When EuPdTl (Pnma) is calculated with PBE+U, the unit-cell parameter a is 7.594 Å, the b-axis length is 4.615 Å and the cell parameter along the c axis is 8.796 Å.
We ran PET-MAD-S 1.6 (machine-learned potential) on ordered Sc0.25Ga0.25Al0.5N (#6) and found that its formation energy is -1.43 eV per atom.
We ran DFT (PBEsol) on Co2 Si2 Y1 (#139) (with the lattice vectors of YCo2Ge2) and found that its density of electronic states g(E) within roughly 0.2 eV on either side of the Fermi level is 0.583 states/eV per atom.
We ran DFT (PBE) on Ag1 Cu1 Ge4 La2 (#115) and found that its volume is 22.7 Å^3/atom.
When zinc-blende ZnS (#216) (+2% axial strain along [111] at fixed cross-section) is calculated with GW (G₀W₀@PBEsol), the calculated band gap E_g is 3.18 eV. Experiment gives ZnS (sphalerite, F-43m) a band gap of 3.8 eV (p-type).
When Li8SnO6 (R-3) is calculated with SevenNet-0+D3(BJ) (machine-learned potential), the formation energy is -2.02 eV per atom.
When Cs1 O7 Pb2 Rb1 Sn2 (#143) (+2% strain applied along the [1-100] axis) is calculated with DFT (PBEsol) (remark: doubtful: the cells may differ in a second way, such as a distortion that only some of them made, so their differences needn't come from the stated change), the cell parameter along the c axis is 8.590 Å, the mass density is 5.700 g/cm³, the average distance from each atom to its closest neighbor is 2.152 Å, the shortest Sn–X distance (X in the first shell) is 1.950 Å, the distance from Sn to its farthest first-shell neighbor is 1.980 Å and the ⟨ε_⊥⟩ is -1.107 %.
When KBBF (KBe2BO3F2) (-2.25% equibiaxial strain in (0001), other strain components zero) is calculated with DFT (PBE), the average electron effective mass is 0.59 m₀.
When Ag1 Mg2 Pd1 (#123) ((110) biaxial strain, ε = +2.4%) is calculated with DFT (PBE), the ε_⊥ (normal to the (110) plane) is -2.010 %.
We ran SevenNet-l3i5 (machine-learned potential) on Ba1 O8 Ti1 V2 (#119) (at 3 GPa) and found that its volume is 13.8 Å^3/atom.
When ordered Ba0.5Sr0.5TiO3 (#99) is calculated with DFT (PBEsol), the lowest optical phonon frequency at Γ (imaginary shown as negative) is -73.95 cm^-1, the direction-averaged optical dielectric constant is 6.313 and the direction-averaged n(0) is 2.513. As measured, Ba0.5Sr0.5TiO3 (alloy, Pm-3m) has an electronic permittivity of 5.43 (298 K, square of refractive index, film deposited at 25% OMR, refractive index squared) and a refractive index of 2.45 (film, at 470 nm, 298 K).
We ran SevenNet-l3i5 (machine-learned potential) on Mg3 S1 Se2 (#44) and found that its volume is 25.6 Å^3/atom.
When Pd1 Pt1 Si4 (#166) is calculated with DFT (PBEsol), the calculated band gap E_g is 0.00 eV.
We ran DFT (PBE) on La1 Si2 Ti1 (#31) and found that its density of electronic states g(E) within roughly 0.2 eV on either side of the Fermi level is 0.698 states/eV per atom.
When B2 FeCo (#221) is calculated with EAM (force field) (remark: without LO-TO splitting), the ω_max(Γ) is 289 cm^-1.
We ran SevenNet-0+D3(BJ) (machine-learned potential) on Ba2ZrTiO6 (Pmm2) and found that its volume is 14.2 Å^3/atom.
When LaTeF (P4/nmm) is calculated with PET-MAD-S 1.6 (machine-learned potential) (remark: without LO-TO splitting), the ω_max(Γ) is 258 cm^-1.
When Ca2 Fe9 Mg2 O17 (#1) is calculated with PBE+U, the unit-cell parameter a is 5.962 Å, the b-axis length is 5.986 Å and the cell parameter along the c axis is 11.36 Å.
When Ca3Co3B4O12 (R3) is calculated with PBE+U, the magnetization M is 0.14 Bohr magnetons per atom.
We ran HSE06@PBE on Ge5 Si1 (#44) (+1.5% equibiaxial strain in (001), other strain components zero) and found that its calculated minimum direct band gap is 0.797 eV.
When MnNi2In (Fm-3m) is calculated with DFT-LDA, the density of electronic states g(E) within roughly 0.2 eV on either side of the Fermi level is 0.638 states/eV per atom, the ⟨v_F⟩ is 4.886 10⁵ m/s, the spin polarization P close to the Fermi level is -32.84 % and the max. atomic spin moment m_s is 3.663 μ_B. Measurements on it find an ordered moment of 3.7 μB (for Mn, 15 K, XMCD).
When Ga2 Se3 (#178) is calculated with PET-OMat-S (machine-learned potential), the formation energy is -0.56 eV per atom. Measurements on Ga2 Se3 (phase not stated) find a formation enthalpy of -406 kJ/mol (298 K, emf cell).
When ordered Zr0.5Ti0.5Se2 (#115) (at 4.5 GPa) is calculated with PET-MAD-S 1.6 (machine-learned potential), the volume is 22.1 Å^3/atom. When Zr0.5Ti0.5Se2 (P2/m) at ambient pressure is measured, the volume is 23.13 Å³/atom (diffraction).
We ran DFT (PBE) on Gd1 Hg1 Pb1 (#194) and found that its volume is 27.5 Å^3/atom.